rigid-ion Morse (force field) predicts that Sr$_{3}$Ca$_{3}$GeO$_{8}$ (C2/m) has an average volume per atom of 15 A^3/atom.
Experimentally, BaZrF6 (Cmme) has a volume of 15.02 Å³/atom (293 K, diffraction). PET-OMat-S (machine-learned potential) gives BaZrF6 (Cmme) an average volume per atom of 16 A^3/atom.